HSE06 hybrid DFT run on tetragonal CuNa2AsS4 (I-42m) finished: calculated direct gap Eg,dir = 1.927 eV
HSE06 hybrid DFT run on monoclinic AlBaSiN3 (P21) finished: calculated direct gap Eg,dir = 4.375 eV
GW (G₀W₀@PBE) run on triclinic ZnCdMgS3 (P1), lattice parameters set to MgCdZnSe3 values finished: calculated direct gap Eg,dir = 2.681 eV
HSE06+D3(BJ) run on triclinic SbBr3 (P-1), under 4 GPa finished: calculated direct gap Eg,dir = 2.589 eV
sX-LDA run on trigonal SnSiSSe3 (P3m1), lattice parameters set to SnGeSSe3 values finished: calculated direct gap Eg,dir = 1.354 eV
HISS+SOC run on cubic LuBa2PO6 (Fm-3m), under biaxial strain of +0.8% in the (001) plane finished: calculated direct gap Eg,dir = 7.067 eV, elastic strain energy = 1.673 meV atom⁻¹, mean in-plane stress (negative in compression) = 2.669 GPa
HSE03+SOC run on monoclinic HfSe2Br2 (C2/m) finished: calculated direct gap Eg,dir = 1.900 eV
r2SCAN+D4 run on rhombohedral In2O3 (R-3), +1.5% shear deformation between [11-20] and [1-100] finished: calculated direct gap Eg,dir = 1.810 eV; vs measured: unstrained In2O3 (Ia-3): optical gap 3.7 eV (roughly, the onset of strong absorption, above a weak onset, at an unstated temperature)
HISS run on monoclinic CaSr2BaTe4 (P2/m), under biaxial strain of +1% in the (100) plane finished: calculated direct gap Eg,dir = 2.631 eV
DFT (PBEsol) run on orthorhombic GeSiO4 (Cmmm) finished: calculated direct gap Eg,dir = 3.040 eV
r2SCAN+D4+SOC run on Mg3Cd3SeTe5 (P3m1) finished: calculated direct gap Eg,dir = 1.542 eV
PBEsol0 run on trigonal AlPSiS (P3m1) finished: calculated direct gap Eg,dir = 3.399 eV